Calculated properties

ScSbO3 (P-31c, #163) by r2SCAN => modulus of elasticity in shear 20 GPa, elastic modulus 49 GPa
ScSBr (Pmmn, #59) by r²SCAN+rVV10 => bulk elastic modulus 29 GPa
In2BaSiSe2S4 (P1, #1) by HSE06+D3 => formation energy -1.1 eV atom⁻¹
W3Si (P4/nmm, #129), (001) surface plane by the study of adsorption in HSE06 (starting from r²SCAN's structures) => H adsorption energy (HSE06) -0.52 eV
calcium metavanadate (C2/m, #12) by r2SCAN => crystal density 3.10 g/cm³, energy relative to competing phases -12 meV/atom, cohesive energy per atom 5.98 eV atom⁻¹
ScHf3Ni12 (Im-3m) by r2SCAN => rms group velocity of electrons at the Fermi energy 4.58 10⁵ m/s, a-axis plasma frequency 3.15 eV, plasma frequency ωp along b 3.15 eV, ωp,c 3.15 eV
BeMgBaTe3 (Cmcm, #63) by r2SCAN => magnetic moment per atom 0.0 Bohr magnetons per atom
GaRb2O2F (Pna21, #33) by r2SCAN => crystal density 4.10 g/cm³, energy relative to competing phases 127 meV/atom, cohesive energy per atom 3.99 eV atom⁻¹
Ti2Ge2F15 (P3, #143) by r²SCAN+U+rVV10 => mean atomic volume 18 Å^3/atom
GaZn2PN4 (Pm, #6) by r2SCAN => computed bandgap 2.8 eV
MgS (P63/mmc) by HSE06 => magnetic moment per atom 0.0 Bohr magnetons per atom
TiNi2Si2O8 (P21/c, #14), element: Li by r²SCAN+U => computed bandgap of the Li-filled structure 0.89 eV
Zn4Ni3Ta3Cs6As10 (P-4m2, #115) by r²SCAN+rVV10 => exfoliation energy normalised by in-plane area 9.4 meV Å⁻²
ordered NaGa0.5Al0.5Se2 (I-42m, #121) by HSE06 => formation energy -1.1 eV atom⁻¹
SnZn14Cd7Mg13Se35 (P1, #1) by HSEsol => mean atomic volume 25 Å^3/atom
AlY7Si8O28 (P2, #3) by PBE0 => computed bandgap 7.2 eV
CdVO3 (P21/c) by r²SCAN+U => magnetic moment per atom 0.2 Bohr magnetons per atom; vs measured: CdVO3 (Pnma): net moment = 0.2 μB/atom (roughly, at 2 K, by SQUID magnetometry, on a polycrystal)
ZnCs4Se3 (P213, #198), (110) surface plane by r²SCAN+rVV10 => ionization potential 3.0 eV
Bi3Pt2La5Sb2 (P-3m1, #164), (01-14) surface plane by the study of a molecule's splitting in DFT (r²SCAN, on a path from the gas that only a learned potential relaxed) (remark: on (01−14)) => r2SCAN H2(g) dissociative chemisorption barrier 0 eV
Ni3InC (P63/mmc) by r2SCAN => modulus of elasticity in shear 63 GPa, elastic modulus 167 GPa
GdGe39AsSe32S7 (P1, #1) by r2SCAN (remark: the magnetic order is undecided) => highest magnetic moment on any atom 6.99 μB, saturation magnetisation μ_0M_s 0.04 T, FM stabilisation energy against the most favourable competing order 0.0 meV per magnetic atom
ordered Ba0.25Sr2.75Fe2O6 (Cm, #8), O_i by r²SCAN+U => V(host + one O atom) − V(host) 0.5 Å3, M_tot(host cell + one O atom) − M_tot(host cell) 0.65 μB, magnitude of the volume change on inserting one O atom 0.5 Å3
TlCa5Co2Se8O24 (C2, #5) by r²SCAN+U => mean atomic volume 16 Å^3/atom
Y2Ca3Te6 (C2/m, #12) by r²SCAN+rVV10 => modulus of elasticity in shear 25 GPa, elastic modulus 62 GPa
InCsSe2 (C2/c, #15) by HSE06 => computed Eg (direct) 2.71 eV
TiPb2O6 (Pbcn, #60) by an optimally tuned hybrid (PBE-based, with a spin-orbit correction) => min. direct gap minus Eg (optimally tuned hybrid DFT) 0.00 eV
Mn2ErSi2 (I4/mmm, #139) by r2SCAN => modulus of elasticity in shear 90 GPa, elastic modulus 219 GPa
MgSb2O5 (P-1, #2) by r2SCAN => crystal density 4.35 g/cm³, energy relative to competing phases 217 meV/atom, cohesive energy per atom 4.34 eV atom⁻¹
HfTi3O8 (C222) by r²SCAN+rVV10 => mean atomic volume 12 Å^3/atom
Ga3Au3Zr2K (P-6m2, #187) by r2SCAN => crystal density 8.74 g/cm³, energy relative to competing phases 14 meV/atom, cohesive energy per atom 3.99 eV atom⁻¹, DOS at the Fermi level 0.54 per eV per atom
Re2Ag6O8TeSe (P21, #4) by HSE06 => computed Eg (direct) 2.04 eV, computed energy gap including spin-orbit interaction 1.82 eV
wolframite-type scandium tantalate, V_O by the study of a defect (r²SCAN, against HSE06's band edges) => O vacancy formation energy under O-poor conditions with the Fermi level at mid-gap 0.18 eV